Calculated properties

[DFT-PBE] C1 Se6 Sn2 in C222, #21: density ρ = 3.800 g/cm^3, average nearest-neighbor distance = 2.270 Å, cell parameter a = 6.608 Å, length of lattice vector b = 13.11 Å, lattice parameter c = 7.298 Å, mean distance between the Se site and its first-shell neighbors = 2.302 Å
[DFT-PBEsol] GeZrCSn in P3m1: density ρ = 6.276 g/cm^3, average nearest-neighbor distance = 2.261 Å, cell parameter a = 3.410 Å, lattice parameter c = 7.739 Å, mean distance between the Zr site and its first-shell neighbors = 2.116 Å
[rVV10] Cu3 Ge1 O4 in Cm, #8: density ρ = 5.838 g/cm^3, average nearest-neighbor distance = 1.951 Å, cell parameter a = 5.329 Å, length of lattice vector b = 3.856 Å, lattice parameter c = 9.382 Å, conventional-cell β = 105.0 °
[DFT-PBE] Cs1 Ir1 La1 O4 in I4mm, #107: density ρ = 8.213 g/cm^3, average nearest-neighbor distance = 2.187 Å, cell parameter a = 4.046 Å, lattice parameter c = 13.04 Å, Cs-site bond length averaged over the 9 nearest neighbours = 2.902 Å
[DFT-PBEsol] O3 Sr1 Ti1 in P4mm, #99: density ρ = 5.137 g/cm^3, average nearest-neighbor distance = 2.084 Å, cell parameter a = 3.897 Å, lattice parameter c = 3.905 Å, Sr-site bond length averaged over the 12 nearest neighbours = 2.758 Å; vs experimental value: O3 Sr1 Ti1 (phase not stated): density = 5110 kg/m³ (single crystal, cubic m3m)
[DFT-r2SCAN] B20 AlPt in P213, #198: density ρ = 12.71 g/cm^3, average nearest-neighbor distance = 2.604 Å, cell parameter a = 4.877 Å, Al-site bond length averaged over the 7 nearest neighbours = 2.610 Å; vs experimental value: density = 12.8 g/cm³ (X-ray), a = 4.855 Å (B20)
[DFT-r2SCAN] Ge2 Ru2 Th1 in I4/mmm, #139: density ρ = 10.55 g/cm^3, average nearest-neighbor distance = 2.611 Å, cell parameter a = 4.287 Å, lattice parameter c = 9.920 Å, Ru-site bond length averaged over the 4 nearest neighbours = 2.444 Å
[DFT-PBEsol] Co4 Cu2 Ni1 Ru1 in P2/m, #10: density ρ = 9.776 g/cm^3, average nearest-neighbor distance = 2.477 Å, cell parameter a = 4.351 Å, length of lattice vector b = 2.487 Å, lattice parameter c = 8.332 Å, conventional-cell β = 100.1 °
[DFT-r2SCAN] Sr2PbSnO6 in Fm-3m: density ρ = 6.937 g/cm^3, average nearest-neighbor distance = 2.220 Å, cell parameter a = 8.300 Å, Pb-site bond length averaged over the 6 nearest neighbours = 2.119 Å
[DFT-PBEsol] Fe1 O6 Pb2 Sn1 in P4/mmm, #123: density ρ = 9.137 g/cm^3, average nearest-neighbor distance = 2.078 Å, cell parameter a = 3.988 Å, lattice parameter c = 7.826 Å, Pb-site bond length averaged over the 12 nearest neighbours = 2.804 Å
[DFT-PBE] Al1 As2 Ga1 in P3m1, #156: density ρ = 4.326 g/cm^3, average nearest-neighbor distance = 2.483 Å, cell parameter a = 4.049 Å, lattice parameter c = 6.664 Å, As-site bond length averaged over the 4 nearest neighbours = 2.486 Å
[DFT-PBEsol] Mo1 Nb1 W1 in I4mm, #107: density ρ = 12.81 g/cm^3, average nearest-neighbor distance = 2.735 Å, cell parameter a = 3.175 Å, lattice parameter c = 9.585 Å, Nb-site bond length averaged over the 14 nearest neighbours = 2.945 Å
[DFT-PBEsol] F6 Mg2 Rb1 Tl1 in P4/mmm, #123: density ρ = 5.607 g/cm^3, average nearest-neighbor distance = 2.198 Å, cell parameter a = 4.061 Å, lattice parameter c = 8.125 Å, Tl-site bond length averaged over the 12 nearest neighbours = 2.880 Å
[DFT-PBEsol] F4 Ga1 Li1 in P-43m, #215: density ρ = 3.360 g/cm^3, average nearest-neighbor distance = 1.801 Å, cell parameter a = 4.225 Å, Ga-site bond length averaged over the 4 nearest neighbours = 1.786 Å
[DFT-r2SCAN] F3 In1 in R-3c, #167 (remark: doubtful: two programs disagree under PBEsol): density ρ = 4.884 g/cm^3, average nearest-neighbor distance = 2.083 Å, lattice parameter c = 14.71 Å, In-site bond length averaged over the 6 nearest neighbours = 2.083 Å; vs experimental value: density = 4.4 g/cm³, a = 5.41, c = 14.377 Å (diffraction)
[PBE+D3(BJ)] In4 S3 Te3 in P2/m, #10: density ρ = 5.923 g/cm^3, average nearest-neighbor distance = 2.689 Å, cell parameter a = 7.036 Å, length of lattice vector b = 3.969 Å, lattice parameter c = 9.577 Å, conventional-cell β = 100.5 °
[DFT-PBEsol] LaScFe4 in F-43m: density ρ = 7.580 g/cm^3, average nearest-neighbor distance = 2.641 Å, cell parameter a = 7.093 Å, La-site bond length averaged over the 16 nearest neighbours = 2.975 Å
[DFT-PBE] Ga2 P1 Sb1 in R3m, #160: density ρ = 4.795 g/cm^3, average nearest-neighbor distance = 2.465 Å, cell parameter a = 4.146 Å, lattice parameter c = 20.39 Å, P-site bond length averaged over the 4 nearest neighbours = 2.468 Å
[DFT-PBEsol] Nb1 O6 Pb2 Ti1 in P4/mmm, #123: density ρ = 8.569 g/cm^3, average nearest-neighbor distance = 2.129 Å, cell parameter a = 3.982 Å, lattice parameter c = 7.956 Å, Pb-site bond length averaged over the 12 nearest neighbours = 2.817 Å
[DFT-PBEsol] Li4 O4 V1 in I-4, #82: density ρ = 2.130 g/cm^3, average nearest-neighbor distance = 1.824 Å, cell parameter a = 6.863 Å, lattice parameter c = 4.725 Å, Li-site bond length averaged over the 3 nearest neighbours = 1.897 Å
[PBE+D3(BJ)] TaW2SnS8 in Pmm2: density ρ = 6.707 g/cm^3, average nearest-neighbor distance = 2.437 Å, cell parameter a = 3.281 Å, length of lattice vector b = 11.86 Å, lattice parameter c = 5.877 Å, Sn-site bond length averaged over the 6 nearest neighbours = 2.580 Å
[DFT (LDA)] Co3 Hf1 Si4 in Pm, #6: density ρ = 8.111 g/cm^3, average nearest-neighbor distance = 2.328 Å, cell parameter a = 5.356 Å, length of lattice vector b = 3.700 Å, lattice parameter c = 9.798 Å, conventional-cell β = 99.53 °
[DFT-PBEsol] Ag1 Cl1 S4 in I41/amd, #141 (remark: doubtful: the cell's symmetry or starting geometry may have kept it from a lower structure): density ρ = 3.172 g/cm^3, average nearest-neighbor distance = 2.288 Å, cell parameter a = 5.940 Å, lattice parameter c = 16.12 Å, Cl-site bond length averaged over the 8 nearest neighbours = 3.197 Å
[DFT-PBEsol] Cd5 Hg1 Se2 Te4 in P3m1, #156: density ρ = 6.118 g/cm^3, average nearest-neighbor distance = 2.727 Å, cell parameter a = 4.504 Å, lattice parameter c = 22.11 Å, Cd-site bond length averaged over the 4 nearest neighbours = 2.765 Å